{"compound": "InSe (indium(II) selenide)", "space_group": "R3m", "system": "sheet, 1 layer", "method": "optB86b-vdW", "remark": "doubtful: it includes the strain energy of another functional's geometry", "formation energy [eV per atom]": -0.4}
{"compound": "ordered Ge1.5Si1.5N4", "space_group": "R3", "system": "Sb_Ge center, 1 in 6", "method": "mBJ", "theoretical widest gap near the Fermi level [eV]": 1.867, "theoretical gap between filled and empty levels [eV]": 0.573}
{"compound": "Ag2CuSn", "space_group": "P2_1/m", "method": "PET-OMAD-S (machine-learned potential)", "shear modulus (Hill average) [GPa]": 27.53, "Young's modulus (Hill average) [GPa]": 75.65}
{"compound": "Ga3AlN2AsP", "space_group": "Cm", "method": "r2SCAN meta-GGA", "remark": "doubtful: it includes the strain energy of another functional's geometry", "energy of mixing from Ga3AlN2P2 and Ga3AlN2As2 in the Cmm2 structure [meV/atom]": 4.456}
{"compound": "Co2B (dicobalt boride)", "space_group": "I4/mcm", "method": "DFT (PBEsol)", "lattice constant a [Å]": 4.915, "lattice constant c [Å]": 4.192, "density [g/cm³]": 8.441, "mean distance to the nearest neighbour [Å]": 2.105, "shortest distance between two atoms [Å]": 2.096, "experiment": "a = 5.006, c = 4.212 Å (tetragonal), density = 8.048 g/cm³ (X-ray)"}
{"compound": "CuAl5", "space_group": "Cmmm", "method": "EAM (force field)", "bulk modulus [GPa]": 148}
{"compound": "Pd4SeO3", "space_group": "I-42m", "method": "MACE-MPA-0 (machine-learned potential)", "formation energy [eV per atom]": -0.4}
{"compound": "Fe2O3 (diiron trioxide)", "space_group": "R-3c", "method": "MACE-MPA-0 (machine-learned potential)", "volume [Å³ per atom]": 11, "experiment": "Fe2O3 (C2/c): volume = 10.07 Å³/atom (293 K, diffraction)"}
{"compound": "argutite (germanium(IV) oxide)", "system": "(001) facet, 4.3 Å film", "method": "revTPSS", "remark": "doubtful: it includes the strain energy of another functional's geometry", "surface energy [J/m²]": 2.3}
{"compound": "K2AlInTe4", "space_group": "I-42m", "method": "PBE+D3(BJ)", "mean electron effective mass [electron masses]": 0.31}
{"compound": "TiN", "space_group": "I4/mmm", "system": "under +3.6% of biaxial strain in the (001) plane", "method": "rSCAN", "density of states within about 0.4 eV of the Fermi level [states/eV per atom]": 0.456}
{"compound": "ZrSnSi2O8", "space_group": "Immm", "method": "SevenNet-l3i5 (machine-learned potential)", "shear modulus (Hill average) [GPa]": 117.0, "Young's modulus (Hill average) [GPa]": 299.8, "highest zone-centre vibration of the computed cell [cm⁻¹]": 833.1, "energy of mixing from SnSiO4 and ZrSiO4 in the Cmmm structure [meV/atom]": 10.41}
{"compound": "PbBi2Se4", "space_group": "R-3m", "system": "sheet, 2 layers", "method": "r²SCAN+rVV10", "electron affinity [eV]": 5.1}
{"compound": "TaTe2 (tantalum(IV) telluride)", "space_group": "P6_3/mmc", "system": "sheet, 2 layers", "method": "optB88-vdW", "density of states within about 0.2 eV of the Fermi level [states/eV per atom]": 0.719}
{"compound": "B20-type manganese monogermanide", "system": "(001) facet, 4.7 Å film", "method": "PET-OMat-S (machine-learned potential)", "remark": "doubtful", "surface energy [J/m²]": 1.1}
{"compound": "ordered Ta0.5Nb0.5Co3", "space_group": "Fm-3m", "method": "r2SCAN meta-GGA", "lattice constant a [Å]": 7.203}